First-principles data

HSE06 run on r-BN in R3m finished: calculated bandgap energy = 5.39 eV [measured: optical gap 5.95 eV (3-layer polytype, 8 K, micro-photoluminescence)]
revPBE+D3(BJ) run on rhombohedral Al3Ba3Si2Ge in R32 (remark: doubtful: it includes the strain energy of another functional's geometry) finished: ΔHf = -0.38 eV per atom
r2SCAN run on trigonal SnGeSi in P3m1, Tl_Sn defect (next to 4 Ge), site fraction 1/8 finished: cell parameter a = 4.145 Å, unit-cell edge length c = 10.36 Å, mean distance between the dopant and its 4 nearest neighbours = 2.623 Å, relative variation of the volume per atom = 0.109 %
PBEsol run on trigonal Sn5SiGe6 in P3m1, Sb_Sn defect (site 4 of 5), dopant: Sb, 6.67% (remark: doubtful) finished: unit-cell edge length c = 20.81 Å
PBE run on tetragonal SnSi3 in P-4m2 finished: cell parameter a = 4.060 Å, unit-cell edge length c = 5.797 Å
PET-OMat-S (machine-learned potential) run on tetragonal B2S2Te in I4_1md, Sb_S defect, site fraction 1/12 finished: substitution energy = 2.06 eV
PBE+D3(BJ) run on alpha-SnO in P4/nmm, sheet, 5 layers finished: IP = 4.15 eV [measured: SnO (P4/nmm): ionisation energy 4.65 eV (film, p-type, measured in air, photoelectron spectroscopy in air)]
PW91 run on orthorhombic KCsTe3 in Cmc2_1, (110) surface plane, d_slab = 6.9 Å finished: CBM depth below vacuum = 3.07 eV
LAK run on trigonal PtCs2C2 in P-3m1, Au_Pt defect, site fraction 1/6 finished: largest single-site spin moment (m_max) = 0.036 μB
PBEsol+D3 run on Cd2PCl in P3m1 finished: ΔHf = -0.33 eV per atom
r²SCAN+rVV10 run on half-Heusler PtYSb, (110) surface plane, d_slab = 4.6 Å finished: surface energy per unit area = 1.37 J/m^2
revPBE run on orthorhombic Cd2Ni3Co3N2 in Pmmm (remark: doubtful: it includes the strain energy of another functional's geometry) finished: ΔHf = 0.00 eV per atom